In the lab, Li2In2GeS6 (Cc) shows a band gap of 3.45 eV (powder). With G0W0 from r2SCAN, we obtain for monoclinic Li2In2GeS6 [Cc, monoclinic] (r2SCAN-optimized structure) a calculated bandgap energy of 3.8 eV. In experiments on LiGaS2 (Pna21), the volume is 20.01 Å³/atom (diffraction). With rev-vdW-DF2, we obtain for beta-NaFeO2-type LiGaS2 a volume per atom of 20 Å^3/atom. Calculations on L21 Pd2TiIn with PET-OMat (a learned potential that was trained on PBE), at its own relaxed structure and not DFT's yield an E_form of -0.6 eV atom⁻¹. As measured, YN (Fm-3m) has a formation enthalpy of -299.2 kJ/mol (cubic, 298 K). With SCAN, we obtain for B1 YN an E_form of -2.0 eV atom⁻¹. Calculations on trigonal Cr2N [P-31m, trigonal] with vdW-DF-cx yield a m_spin(Cr) of 0.00 Bohr magnetons. As measured, NaAl11O17 (P63/mmc) has a C33 of 230 GPa (beta alumina, single crystal, optical interferometry), a C44 of 45 GPa (beta alumina, single crystal, optical interferometry) and a C66 of 108 GPa (beta alumina, single crystal, optical interferometry). With rVV10, we obtain for diaoyudaoite (NaAl11O17) an elastic stiffness c33 of 249 GPa, an elastic stiffness c44 of 35.4 GPa and an elastic stiffness c66 of 93.0 GPa. Calculations on c-Hf3N4 with r2SCAN+rVV10, corrected for spin-orbit coupling yield an E_form of -1.9 eV atom⁻¹. Experiment gives NaVSi2O6 (C2/c) a = 9.634, b = 8.741, c = 5.296 Å (on the paper's own axes). With B3LYP, we obtain for monoclinic NaVSi2O6 [C2/c, monoclinic] an a-axis length of 9.744 Å, a cell length b of 8.790 Å, a cell length c of 5.359 Å and a unit-cell angle β of 107.31 deg. As measured, TiBe12 (I4/mmm) has a shear modulus of 127 GPa (ceramic, ultrasonic velocity), a Young's modulus of 282 GPa (D2b) and a Poisson's ratio of 0.099 (D2b). Calculations on tetragonal TiBe12 with MS2 yield an isotropic shear modulus of 140 GPa, an isotropic Young's modulus of 310 GPa, an effective isotropic Poisson ratio of 0.104, an elastic stiffness c11 of 364 GPa, an elastic stiffness c12 of -0.9 GPa and an elastic stiffness c13 of 34.3 GPa. When KCl (Fm-3m) is measured, the zone-centre TO phonon is 143 cm⁻¹ (300 K, absorption spectra). Calculations on rock-salt KCl [Fm-3m] with r2SCAN-L yield a zone-center TO phonon frequency of 149 cm^-1. Experiment gives CuSe3Br (Pmna) a volume of 24.80 Å³/atom (diffraction). Calculations on orthorhombic CuSe3Br [Pmna, orthorhombic] with PBEsol, at 300 K with vibrations, on the crystal relaxed again in that yield a volume per atom of 25 Å^3/atom. When CuGaSe2 (I-42d) is measured, the band gap is 1.6 eV. With HSE06 with spin-orbit coupling, we obtain for chalcopyrite CuGaSe2 [I-42d] (on the r2SCAN structure) a calculated smallest direct gap of 1.29 eV.